1. Co3Tc [Pm-3m]: DFT-PBE cell volume per atom 11 Å³/atom
2. linnaeite (tricobalt tetrasulfide): DFT (r2SCAN) cell volume per atom 14 Å³/atom [expt.: volume 14.91 Å³/atom (diffraction)]
3. Ti2CO6 [#21]: DFT (r2SCAN) cell volume per atom 15 Å³/atom
4. Hf2Ti4SiGeO16 [#23]: DFT-PBE cell volume per atom 12 Å³/atom
5. Mg2SnGeO6 [#8]: DFT-PBEsol cell volume per atom 12 Å³/atom
6. InAlN2 [#122]: DFT-PBEsol cell volume per atom 13 Å³/atom
7. MgZrTiO5 [#38]: MACE-MPA-0+D3(BJ) (machine-learned potential) cell volume per atom 13 Å³/atom
8. KScHf2O6 [#25]: SevenNet-0 (machine-learned potential) cell volume per atom 14 Å³/atom
9. alpha-lithium oxide: MS2 cell volume per atom 8 Å³/atom [expt.: volume 8.19 Å³/atom (diffraction)]
10. Al3B2P5 [#44]: DFT-PBE cell volume per atom 17 Å³/atom
11. rock-salt zirconium nitride [#225]: PET-OMat-S (machine-learned potential) cell volume per atom 12 Å³/atom [expt.: volume 11.99 Å³/atom (diffraction)]
12. β-cristobalite silica [#227]: rigid-ion Morse (force field) cell volume per atom 17 Å³/atom [expt.: volume 15.04 Å³/atom (diffraction)]